## Tl3SeF (P21/m), (100) surface, t_film = 15.2 Å
HSE06 results
remark: doubtful: it includes the strain energy of another functional's geometry
surface energy: 0.12 J/m2

## Ti7BiGa4N4 (P-3m1), well-separated dopants
HSE12s results
density of states within about 0.4 eV of the Fermi level: 0.346 states/eV per atom

## WMo3S6Te2 (P-6m2), neutral Mo interstitial, 36-atom cell
r2SCAN+rVV10 results
remark: doubtful: the moment doesn't fit the electron count, so bands are partly filled on this k-mesh
net spin moment of the cell: 0.559 μB
largest spin moment on one atom: 0.155 μB

## La5IrGa2 (Pbam)
rev-vdW-DF2 results
density of states within about 0.4 eV of the Fermi level: 1.054 states/eV per atom

## ZnWO4 (P2/c), Sc substituting for Zn, 25% Sc
AM05 results
calculated widest gap near the Fermi level: 3.042 eV
calculated gap between filled and empty levels: 0.000 eV

## hafnium triselenide (HfSe3) (P21/m)
rev-vdW-DF2 results
calculated band gap: 0.32 eV
measured: band gap = 1.02 eV

## Y6In5Ga (Cmmm), (100) surface, t_film = 7.8 Å
PET-OMat-S (machine-learned potential) results
surface energy: 0.85 J/m2

## Ba2SrFeO6 (I4/m), (100) surface, t_film = 11.8 Å
PBEsol results
mean distance to the nearest neighbour: 2.051 Å
distance between the film's outermost nuclei: 10.93 Å
shortest distance between two atoms: 1.750 Å

## SnSi2Ge3 (P63mc), V_{Si}[0] defect (site 2 of 2), 36-site supercell
TPSS results
remark: doubtful
net spin moment of the cell: 0.336 μB
largest spin moment on one atom: 0.042 μB

## InNbO4 (P2/c), (001) surface, 7.7 Å film
HSE06 results
calculated smallest direct gap: 4.234 eV

## NbWCN (Cm)
r2SCAN results
density of states within about 0.4 eV of the Fermi level: 0.167 states/eV per atom

## MgSc4Zr (P4/mmm), Lu_{Sc} defect (next to 8 Sc and 4 Zr), substitution level 1/16
HSE06 results
substitution energy: 0.11 eV

## TiMoPd6 (Pmm2), V_{Pd}[0] defect (site 3 of 4), 32-site supercell
r2SCAN+SOC results
density of states within about 0.4 eV of the Fermi level: 0.655 states/eV per atom

## Fe5Ni7 (C2/m), (100) surface, t_film = 15.8 Å
r2SCAN results
net moment: 1.64 μB/atom

## Al6P3As2Sb (Cm), Be_{Al} defect (site 4 of 6), substitution level 1/36
r2SCAN results
lattice constant a: 13.28 Å
lattice constant b: 3.957 Å
lattice constant c: 11.36 Å
mean distance from the doped site to its 4 nearest neighbours: 2.298 Å
change in volume per atom: -0.813 %

## chalcopyrite magnesium germanium arsenide, Mo_{Ge} defect, substitution level 1/8
LAK results
calculated widest gap near the Fermi level: 0.728 eV
calculated gap between filled and empty levels: 0.129 eV

## NbFe2In (Fm-3m), (110) surface, t_film = 6.4 Å
LDA results
net moment: 0.64 μB/atom

## KMg4Sb3 (P4/mmm), V_{Sb}[0] defect (8-fold site), relative to the pure elements, supercell of 32 atoms
r2SCAN results
remark: doubtful
defect formation energy: 3.40 eV

## LaSc2Rh9 (C2/m)
PET-OMAD-S (machine-learned potential) results
remark: without LO-TO splitting
top optical phonon: 312 cm-1

## rhombohedral double perovskite Ba2BiTaO6, Ni_{Bi} defect, substitution level 1/4
r2SCAN+rVV10 results
remark: doubtful: the moment doesn't fit the electron count, so bands are partly filled on this k-mesh
net spin moment of the cell: 2.25 μB
largest spin moment on one atom: 1.728 μB

## Mo2W2ReS9Te (Cm)
rVV10 results
volume: 19.5 Å³/atom

## fcc silver
r2SCAN results
lattice constant a: 4.103 Å
density: 10.37 g/cm³
mean distance to the nearest neighbour: 2.901 Å
shortest distance between two atoms: 2.901 Å
measured: a = 4.09 Å (fcc, 300 K, derived from recommended density), density = 10.5 g/cm³ (pure)

## Rh5PtAl6 (Cmmm), V_{Al}[0] defect (next to 6 Al, 2 Pt and 6 Rh), relative to the pure elements, supercell of 36 atoms
PBEsol results
defect formation energy: 2.35 eV

## CoIrPd6Zn8 (I4/mmm)
optB88-vdW results
remark: doubtful: it includes the strain energy of another functional's geometry
energy of formation: -0.44 eV/atom